First-principles data

- LaScP (I4/mmm), Y substituting for Sc, 1 in 10: HSE06 hybrid DFT substitution energy 0.38 eV
- Al7Cu2NiPt2 (Cm), neutral missing Cu atom (V_Cu) (next to 5 Al and 3 Ni), cell size N_atoms = 36: optPBE-vdW density of states within about 0.4 eV of the Fermi level 0.432 states/eV per atom
- Al3Ga2IrSc3, slab cut parallel to the (10-10) plane, approximately 12 Å thick, indexed in the ordered unit cell, with In on the outermost Ga sites: BEEF-vdW density of states within about 0.2 eV of the Fermi level 0.778 states/eV per atom
- HfPtS4 (P-3m1): B1WC calculated widest gap near the Fermi level 1.418 eV, calculated gap between filled and empty levels 1.418 eV
- Ag2BiO3 (Pc): r2SCANh calculated band gap 1.75 eV; vs measured: Ag2BiO3 (orthorhombic Pnn2): band gap = 1.25 eV (ceramic, spectroscopic ellipsometry)
- CoPd(11-20) (P-6m2), 4.0 Å thick film: r2SCAN meta-GGA mean distance to the nearest neighbour 2.425 Å, distance between the film's outermost nuclei 2.748 Å, shortest distance between two atoms 2.252 Å
- YOCl (R-3m): HSE06+D3(BJ) calculated widest gap near the Fermi level 5.793 eV, calculated gap between filled and empty levels 5.793 eV
- Rb2PdH2 (I4/mmm), (001) surface, 6.3 Å film: HISS calculated band gap 1.73 eV